First-principles data

Compound	Space group	Case	Theory	Result	expt.
Ti4MnAu3	P4/mmm, no. 123	-	r2SCAN	lattice constant a 2.984 Å; lattice constant c 14.36 Å; density 10.87 g/cm³; mean distance to the nearest neighbour 2.731 Å	-
C14 TiCr2	P63/mmc, no. 194	at 3 GPa	r2SCAN	lattice constant a 4.834 Å; lattice constant c 7.746 Å; density 6.435 g/cm³; mean distance to the nearest neighbour 2.507 Å; shortest distance from Cr to its first shell of neighbours 2.369 Å; longest distance from Cr to its first shell of neighbours 2.828 Å	TiCr2 (β, C14, MgZn2 type, P63/mmc) at ambient pressure: a = 4.931, c = 7.961 Å
C6H13ClN2	Cmc21	at 3 GPa	r²SCAN+D3(BJ)	lattice constant a 6.661 Å; lattice constant b 9.917 Å; lattice constant c 9.284 Å; density 1.610 g/cm³; mean distance to the nearest neighbour 1.140 Å; shortest distance from H to its first shell of neighbours 1.052 Å	C6H13ClN2 (Cmc21): a = 7.368, b = 10.076, c = 10.227 Å (295 K, diffraction, on the paper's own axes)
Ag2ScInS4	P2221, no. 17	-	HSE06	lattice constant a 5.887 Å; lattice constant b 11.42 Å; lattice constant c 5.857 Å; density 4.250 g/cm³; mean distance to the nearest neighbour 2.486 Å	-
In2Au4BiSb	Amm2, no. 38	+1.6% uniaxial strain parallel to [010]	r2SCAN	lattice constant a 16.54 Å; lattice constant b 4.028 Å; lattice constant c 10.79 Å; density 12.45 g/cm³; mean distance to the nearest neighbour 2.831 Å; shortest distance from In to its first shell of neighbours 2.845 Å	-
Pb4CdS5	I4, no. 79	-	HSE06	lattice constant a 9.260 Å; lattice constant c 5.957 Å; density 7.161 g/cm³; mean distance to the nearest neighbour 2.771 Å	-
chalcopyrite silver aluminum selenide	-	-	HSE06	lattice constant a 6.007 Å; lattice constant c 10.97 Å; density 4.914 g/cm³; mean distance to the nearest neighbour 2.466 Å; shortest distance from Ag to its first shell of neighbours 2.673 Å; longest distance from Ag to its first shell of neighbours 2.673 Å	a = 5.968 Å, density 5.07 g/cm³ (chalcopyrite, X-ray)
CV2	Pbcn, no. 60	-	r2SCAN	lattice constant a 4.513 Å; lattice constant b 5.745 Å; lattice constant c 5.009 Å; density 5.825 g/cm³; mean distance to the nearest neighbour 2.004 Å; shortest distance from V to its first shell of neighbours 2.004 Å	a = 4.57, b = 5.742, c = 5.026 Å (diffraction, on the paper's own axes); CV2 (hexagonal close-packed, P63/mmc): density 5.665 g/cm³